With HSE06@PBE, we obtain for ZnCdSSe in Pm, no. 6 (+2% uniaxial strain along [010]) a computed direct gap E_g,dir of 1.862 eV. Experimentally, Cd0.5Zn0.5S0.5Se0.5 (wurtzite, P63mc) has a band gap of 2.45 eV (film, 300 K, optical transmission).